Calculated properties

Formula  Space group  experiment  Functional  Remark  Highest Γ-point phonon frequency [cm^-1]
rock-salt nickel(II) oxide  -  highest zone-centre phonon = 399 cm⁻¹ (at room temperature, by infrared reflectivity, on a single crystal)  BEEF-vdW  without LO-TO splitting  325
LiV3O8 (lithium trivanadate)  P21/m, no. 11  -  r²SCAN+rVV10  without LO-TO splitting  1065